Computed values

compound, symmetry, system, method, remark, result, lab value
Cs₄AgAuPAs, No. 8, -, rev-vdW-DF2, -, alloy formation enthalpy from the Amm2 parent compounds Cs₄Ag₂PAs and Cs₄Au₂PAs -1.097 meV/atom, -
LaNi₂B₂C, No. 139, on the lattice of LaIr2B2C, MACE-MPA-0 (machine-learned potential), -, min. optical phonon freq. at Γ (imag. as negative) 87.13 1/cm, -
zinc-blende BeSe, -, -, MACE-MPA-0 (machine-learned potential), -, volume per atom 18 Å³/atom, -
Li3Ti3Ir3SnSi2, Imm2, +1.5% biaxial strain in the (100) plane, HSE06, -, theoretical band gap 1.7 eV, -
Mg₂AgGaTe₄, No. 121, +4.5% uniaxial strain along [001], TM, -, energy difference ΔE with respect to the unstrained lattice 5.463 meV/atom; axial stress under uniaxial loading (tensile positive) 1.045 GPa, -
RbAsS₂, No. 9, +2% biaxial strain in the (010) plane, M06-SX, -, theoretical min. direct gap 3.108 eV, -
B₂NP, No. 31, -, GFN1-xTB (tight binding), -, bulk elastic modulus 230 GPa, -
Sc₉HfZr₂, No. 71, -, PBEsol, -, volume per atom 23 Å³/atom, -
Ni₂In₃, No. 164, -, SCAN, doubtful: it includes the strain energy of another functional's geometry, ΔEf -0.2 eV/atom, formation enthalpy = -104 kJ/mol (at 298 K)
RbNaCdTe₂, No. 119, -, EV93, -, direction-averaged hole mass mh (harmonic mean) 0.536 m_e, -
ordered Al₁.₅Ga₀.₅O₃, No. 7, +1% uniaxial strain along [010], r2SCAN, -, lattice constant a 4.842 Å; unit cell dimension b 5.028 Å; cell parameter along the c axis 8.561 Å; volumetric mass density 4.755 g/cm3; mean nearest-neighbor separation 1.876 Å; shortest O–neighbor distance in the first coordination shell 1.857 Å, -
ordered In₀.₅Ga₀.₅BAs₂, No. 38, on the lattice of InGaB2P4, PBEsol, without LO-TO splitting, top zone-centre optical mode 660 1/cm, -